| Formula | Symmetry | System | Functional | Remark | Result | experiment |
|---|---|---|---|---|---|---|
| Ti₂TaV₃C₄ | P-3m1, trigonal | under 16 GPa | r2SCAN+rVV10 | - | magnetic moment 0.22 μB per atom | - |
| TaCo₅ | Cmmm, orthorhombic | opposite spins on successive (100) layers | GAM | doubtful: it includes the strain energy of another functional's geometry | ΔE vs. the FM-initialized calculation 211.7 meV per Co atom | - |
| Mg₂MnCdSeTe₃ | Pm, monoclinic | - | rSCAN | not the ground state; doubtful: it includes the strain energy of another functional's geometry | heat of formation -0.88 eV per atom | - |
| Ba2CaRuSe6 | I4/m | -1.2% biaxial strain in the (001) plane | r2SCAN | - | highest spin moment of any atom 0.000 Bohr magnetons; ΔE vs. the undeformed cell 3.795 meV/atom; mean in-plane stress σ∥ (positive = tensile) -1.889 GPa | - |
| In₇N₃Sb₂As₂ | P1, triclinic | - | PBEsol | - | heat of formation 0.05 eV per atom | - |
| Ni₉AuSn₂ | P4/mmm, tetragonal | - | PBEsol+DMFT | - | largest screened d-shell local moment in the paramagnetic phase 0.290 Bohr magnetons; largest instantaneous d-electron local moment 1.020 Bohr magnetons; m*/m_band 1.829 | - |
| moncheite (platinum ditelluride) | - | under biaxial strain of +1% in the (0001) plane | revTPSS | - | cell volume per atom 24.9 Å^3/atom | unstrained PtTe2 (P-3m1): volume 24.43 Å³/atom (diffraction) |
| Sr₂CPNIBr | Pm, monoclinic | - | HLE17 | doubtful | hole effective mass (harmonic mean over directions) 1.919 m₀ | - |
| Hg6S4SeTe | P3m1 | -3% uniaxial strain along [11-20] | PET-OMat-S (machine-learned potential) | - | ΔE vs. the undeformed cell 3.122 meV/atom; applied uniaxial stress (σ > 0 for tension) -1.105 GPa | - |
| C₆H₃F₅O₃Se | P-1, triclinic | - | optPBE-vdW | - | cell volume per atom 11.5 Å^3/atom | - |
| Fe₆GaSi | P-6m2, hexagonal | - | PBEsol | - | cell volume per atom 11.2 Å^3/atom | - |
| Cu₂Fe₅Pd | Imm2, orthorhombic | - | PBEsol+DMFT | - | largest screened d-shell local moment in the paramagnetic phase 2.040 Bohr magnetons; largest instantaneous d-electron local moment 2.513 Bohr magnetons | - |
| Mo₁₀CuNiAl₄ | I-42m, tetragonal | - | PBEsol | - | cell volume per atom 14.6 Å^3/atom | - |
| Pb2RuTaO6 | P4/mmm | - | PBEsol | - | magnetic moment 0.09 μB per atom | - |
| CuIF₆ | P3m1, trigonal | - | r2SCAN | - | heat of formation -1.48 eV per atom | - |
| TiW₂Al₅ | P4/mmm, tetragonal | uniaxially strained by +1% along [110] | PBEsol | - | cell volume per atom 15.1 Å^3/atom | - |
| lead hexafluorozirconate | Cmme, orthorhombic | - | r2SCAN | - | hole effective mass (harmonic mean over directions) 0.929 m₀; median photon energy of the optical transitions 9.531 eV | - |
| Bi3SbTe6 | R-3m | at 2 GPa | r2SCAN+rVV10 | - | relative volume change -5.302 % | - |
| LiCuSe | P6₃/mmc, hexagonal | - | PBEsol | - | effective mass of electrons 0.08 m₀ | - |
| 24R-silicon carbide | R3m, rhombohedral | - | HSE06 | - | theoretical lowest direct band-gap energy E_dir 3.838 eV | SiC (3C, F-43m): smallest direct gap 6.0 eV (298 K) |
| FeS₂I | C2/m, monoclinic | under biaxial strain of +3% in the (001) plane | PBEsol | - | cell volume per atom 20.2 Å^3/atom | - |
| TiPdGe | P-6m2, hexagonal | - | r2SCAN | - | cell volume per atom 15.3 Å^3/atom | TiPdGe (P-62m): volume 15.52 Å³/atom (293 K, diffraction) |
| Ti₃PtO | Pm-3m, cubic | - | MS-B86bl | - | heat of formation -1.49 eV per atom | - |
| Nb₄W₂PtCu | R-3m, rhombohedral | - | SevenNet-0 (machine-learned potential) | - | heat of formation -0.08 eV per atom | - |
| Ba₃Sr₃Ir₃Al₂Ga | Cm, monoclinic | uniaxially strained by +1.6% along [010] | HSEsol | - | cell volume per atom 34.2 Å^3/atom | - |
| Y₆Ir₄AgAu | I4/mmm, tetragonal | at the lattice parameters of Y₆Cu₄AgAu | PBEsol | - | density of states within about 0.4 eV of the Fermi energy 0.585 states/eV per atom; shear modulus (VRH average) 37.19 GPa; E_VRH 99.76 GPa; single-crystal elastic constant C11 162.6 GPa; single-crystal elastic constant C12 80.61 GPa; single-crystal elastic constant C13 79.60 GPa | - |
| InB2N3 | P63/m | at 3 GPa | vdW-DF2 | - | hole effective mass (harmonic mean over directions) 1.852 m₀ | - |
| bcc molybdenum | - | - | PBEsol | - | single-crystal elastic constant C44 111.7 GPa; νH 0.298; speed of sound (longitudinal, polycrystalline) 6.580 km/s; vt (polycrystal) 3.529 km/s; Debye temperature ΘD from the average sound velocity 472.4 K | C44 110 GPa (single crystal, 293 K, ultrasonic), Poisson's ratio 0.307, longitudinal speed of sound 6250 m/s (bcc), transverse speed of sound 3.35 km/s (polycrystal, 295 K), Debye temperature 450 K (bcc) |
| Hg3ZnSe4 | Amm2 | - | LDA | without LO-TO splitting | highest-frequency Γ mode without LO–TO splitting 200 cm^-1 | - |
| MgAu₂GeSe₄ | I-42m, tetragonal | - | PBEsol | - | heat of formation -0.30 eV per atom | - |
| Ba₂NbIrO₆ | Fm-3m, cubic | - | LDA | - | bulk modulus 208 GPa | - |
| SnZrO3 | P4mm | - | rSCAN | - | cell volume per atom 14.4 Å^3/atom | - |